[r²SCAN] cubic Be4SbO7 (F-43m): density = 3.98 g/cm³, energy above competing phases = 49 meV/atom, cohesive energy = 5.46 eV/atom, states at Fermi level = 0.30 per eV per atom
[r²SCAN] hexagonal Ru6Ti6AsP5 (P-62m), spin-orbit: if heavy: logarithmic mean energy of the phonons that couple in r2SCAN, with any correction for spin-orbit coupling = 15.9 meV, London penetration depth without defects in r2SCAN, with any correction for spin-orbit coupling = 151 nm, coherence length without defects in r2SCAN, with any correction for spin-orbit coupling = 2 nm, spread of the superconducting gap over the Fermi surface in r2SCAN, with any correction for spin-orbit coupling = 23 %, product of λ and the phonons' mean square energy in r2SCAN, with any correction for spin-orbit coupling = 851 meV²
[r2SCAN+rVV10] MgO (Fm-3m), (100) surface: ionization potential = 5.5 eV [experiment: ionisation energy = 6.7 eV (rock-salt, (100) face)]
[r²SCAN] ScMoC2 (P63/mmc): formation energy = -0.5 eV per atom
[r2SCAN+rVV10] triclinic V5Na3O14 (P-1): net magnetic moment = 0.0 μB per atom
[r²SCAN] YScO3 (P63cm): bulk modulus = 162 GPa
[strained cells' levels (r2SCAN, without spin-orbit coupling)] rhombohedral BiTlTeSe (R3m), temperature: 300, bands: hse06, carriers: holes, doping: 19: holes' deformation potential = 5.5 eV
[r²SCAN] NaAsP2S6 (P21): net magnetic moment = 0.0 μB per atom
[r²SCAN] (1 0 0)-oriented orthorhombic SnAg3 surface: surface energy = 0.7 J/m²
[TASK] rhombohedral Be2N3H3B2F4 (R3): theoretical band gap = 6.5 eV
[r²SCAN] orthorhombic LiO2 (Cccm): volume = 12 Å³ per atom [experiment: LiO2 (Fm-3m): volume = 8.59 Å³/atom (diffraction)]
[r2SCAN+U] Cu3ZnO4 (P-43n): largest atomic moment = 0.63 μB, magnetisation = 0.00 T, lead of parallel spins over the best other order = -18 meV per magnetic atom
[r2SCAN's bands fitted to HSE06's (with spin-orbit coupling)] orthorhombic CdAsP (I212121), temperature: 600, bands: hse06, carriers: electrons, doping: 19: band gap of the bands used, in HSE06 with spin-orbit coupling = 1.15 eV
[HSE06+D3] orthorhombic ZnHgSe2 (Pna21): formation energy = -0.5 eV per atom
[r²SCAN] triclinic Co3CuO7 (P-1): shear modulus = 119 GPa, Young's modulus = 303 GPa
[r²SCAN] (2 1 1)-oriented cubic SnInPd2 surface (Fm-3m): work function = 4.5 eV
[r2SCAN+rVV10] SbSe (P21/m): volume = 29 Å³ per atom
[r²SCAN] orthorhombic MoSc2GeC (Cmcm): theoretical band gap = 0.0 eV
[r2SCAN+D4] Ge2SiAs (R-3): bulk modulus = 62 GPa
[r²SCAN] trigonal Zr3Hf6MgLi2N12 (P-3m1): shear modulus = 186 GPa, Young's modulus = 447 GPa
[r²SCAN] NbFeSb (F-43m): electronic permittivity by r2SCAN = 22.03
[Boltzmann transport at a constant relaxation time (r2SCAN's bands fitted to HSE06's, with spin-orbit coupling)] cubic CaTe2 (Pa-3), temperature: 600, bands: hse06, doping: 21: Seebeck coefficient with 10²¹ holes per cm³ at 600 K from the bands alone = 169 μV/K, conductivity mass with 10²¹ holes per cm³ at 600 K = 5.04 mₑ, complexity factor with 10²¹ holes per cm³ at 600 K = 0.6, peak power factor with holes at 600 K for 10 fs = 16.4 μW/(cm K²), peak power factor with holes at 600 K for 10 fs along the best axis = 16.4 μW/(cm K²), ratio of the best axis's peak power factor with holes at 600 K to the worst axis's at that doping = 1.0
[r²SCAN] (1 0 1)-oriented orthorhombic Mo2NH2 surface (Fdd2) (remark: perhaps lowered by a distortion): surface energy = 0.3 J/m²
[r²SCAN] Li2Ni6IrH9 (P-31m): shear modulus = 62 GPa, Young's modulus = 164 GPa